Crystal & Space group & Case & Method & Remark & Result & experiment \\
\hline
Ca3SnNb2O9 & P-3m1 & - & DFT-HSE06 & - & density of states N(E) averaged over approximately E_F ± 0.4 eV 0.240 states/eV per atom & - \\
Ba2SnSe2S2 & P21/m & - & DFT-HSE06 & - & calculated E_g 2.8 eV & - \\
MgCd2Te3 & Cm & Cm order & DFT-PBEsol & - & mean atomic volume 34 A^3/atom & - \\
Pd3 Si4 & R3̄m & under biaxial strain of +2.4% in the (0001) plane & PET-MAD-S 1.6 (machine-learned potential) & - & mean atomic volume 16 A^3/atom & - \\
MoBr4 & C2/m & -0.8% uniaxial strain along [001] & r2SCAN+rVV10 & - & mean atomic volume 27 A^3/atom & - \\
Ca2 Ir4 Si3 Ta1 & P4̄m2 & - & DFT-HSE06 & - & incompressibility 163 GPa & - \\
In2PAs & P3m1 & - & PET-MAD-S 1.6 (machine-learned potential) & - & mean atomic volume 27 A^3/atom & - \\
Cl4 K1 La1 & P4/mmm & - & PET-MAD-S 1.6 (machine-learned potential) & - & G_Hill 14.15 GPa; Young's modulus (Voigt–Reuss–Hill average) 36.63 GPa; elastic constant C11 63.22 GPa; elastic constant C12 33.23 GPa; elastic constant C13 12.86 GPa; elastic constant C33 38.84 GPa & - \\
H4 Mg1 Tl2 & I4/mmm & - & DFT-r2SCAN & without LO-TO splitting & highest phonon wavenumber at q = 0 (without LO–TO splitting) 1254 cm⁻¹ & - \\
HfGeO4 & I-4m2 & - & DFT-r2SCAN & - & mean atomic volume 12 A^3/atom & HfGeO4 (I41/a): volume = 10.34 Å³/atom (diffraction) \\
O4 Ta1 Ti1 & P2₁/c & - & M06-SX & - & calculated E_g 2.4 eV & - \\
La1 Li5 & F4̄3m & - & DFT-HSE06 & - & density of states N(E) averaged over approximately E_F ± 0.2 eV 0.474 states/eV per atom; G_Hill 8.64 GPa; Young's modulus (Voigt–Reuss–Hill average) 22.28 GPa; elastic constant C11 28.89 GPa; elastic constant C12 12.08 GPa; elastic constant C44 8.79 GPa & - \\
potassium metaniobate & Pm3̄m & - & MVS & doubtful & hole effective mass (harmonic mean over directions) 1.453 m0 & - \\
zirconium trisulphide & Cmcm & uniaxial strain ε = +1.5% along [001] & HSE06+D3 & - & lattice constant a 5.105 angstrom; unit-cell parameter b 18.44 angstrom; c 3.675 angstrom; crystal density 3.598 g cm⁻³; average nearest-neighbour interatomic distance 2.327 angstrom; minimum distance from Zr to its nearest neighbors 2.605 angstrom & unstrained ZrS3 (monoclinic, P21/m): density = 3.66 g/cm³ (298 K) \\
C₆H₂B₂Cl₂Se₄ & P1̄ & under biaxial strain of -3% in the (001) plane & rVV10 & - & strain energy 1.311 meV per atom; half-trace of the in-plane stress tensor (compression negative) -0.392 GPa & - \\
anatase titanium(IV) oxide & - & under biaxial strain of -3% in the (001) plane & DFT-PBEsol & - & mean atomic volume 11 A^3/atom & unstrained TiO2 (I41/amd): volume = 11.37 Å³/atom (298 K, diffraction) \\
Ge1 Mn1 Ru1 & P6₃/mmc & fixed MnCoGe cell & DFT-HSE06 & - & net spin moment 1.2 μB/atom & - \\
Al3 Ge2 Lu3 Ni1 & P6̄2m & - & DFT-PBEsol & - & crystal density 8.397 g cm⁻³; average nearest-neighbour interatomic distance 2.640 angstrom; lattice constant a 6.757 angstrom; c 4.050 angstrom; mean distance between the lutetium site and the 11 closest atoms 3.013 angstrom & - \\
O3 Si1 Sn1 & R3m & - & DFT-PBEsol & - & crystal density 6.497 g cm⁻³; average nearest-neighbour interatomic distance 1.933 angstrom; lattice constant a 5.200 angstrom; c 6.377 angstrom & - \\
Ag2 La3 Ni1 Sn3 & P6̄2m & - & MACE-MPA-0 (machine-learned potential) & without LO-TO splitting & highest phonon wavenumber at q = 0 (without LO–TO splitting) 147 cm⁻¹ & - \\
Ge6 S1 Se6 Sn2 Te1 & Imm2 & - & BLYP & - & calculated lowest direct bandgap 0.617 eV & - \\
Al2 Ba1 O6 Zr1 & I4̄2m & - & MACE-MPA-0 (machine-learned potential) & - & E_form -3.0 eV per atom & - \\
wurtzite zinc monoselenide & P6₃mc & uniaxial strain ε = -0.75% along [11̄00] & optB88-vdW & - & electron effective mass 0.09 m0 & unstrained ZnSe (phase not stated): electron mass = 0.17 m_e (300 K, zincblende and wurtzite not distinguished) \\
Ag2 Pt6 Zn1 & Fmmm & under biaxial strain of +2.4% in the (001) plane & PET-OMAD-S (machine-learned potential) & - & strain energy 11.90 meV per atom; half-trace of the in-plane stress tensor (compression negative) 4.801 GPa & - \\
Bi3 O16 Sb1 V4 & P2 & under biaxial strain of +1.6% in the (100) plane & DFT-r2SCAN & - & longest center-to-vertex distance in the V coordination polyhedron 1.818 angstrom; strain along the (100) plane normal -1.169 % & - \\
V7Ni & I4/mmm & - & MEAM (force field) & - & G_Hill 65.28 GPa; Young's modulus (Voigt–Reuss–Hill average) 174.0 GPa; elastic constant C11 268.7 GPa; elastic constant C12 112.6 GPa; elastic constant C13 136.3 GPa; elastic constant C33 249.4 GPa & - \\
Ag1 Fe2 Mg3 & P4/mmm & - & DFT-PBEsol & without LO-TO splitting & highest phonon wavenumber at q = 0 (without LO–TO splitting) 285 cm⁻¹ & - \\
Nb3MnFe2 & P4/mmm & - & PBEsol+DMFT & - & largest screened d-shell local moment in the paramagnetic phase 0.882 Bohr magnetons; maximum short-time (τ = 0) d-shell moment 1.891 Bohr magnetons; mass enhancement m*/m 2.166 & - \\
CaC4O4 & I41/amd & +1.6% uniaxial strain along [100] & TM & - & calculated lowest direct bandgap 4.136 eV & - \\
Cd1 Hg1 Se1 Te1 & R3m & - & Stillinger-Weber (force field) & - & mean atomic volume 31 A^3/atom & - \\
MgV2O5 & Cmcm & -1.2% uniaxial strain along [001] & DFT-PBEsol & - & electron effective mass 2.34 m0 & - \\
Lu2SbO2 & I4/mmm & - & SevenNet-0 (machine-learned potential) & - & lowest zone-center optical phonon frequency (negative if imaginary) 41.44 cm⁻¹ & - \\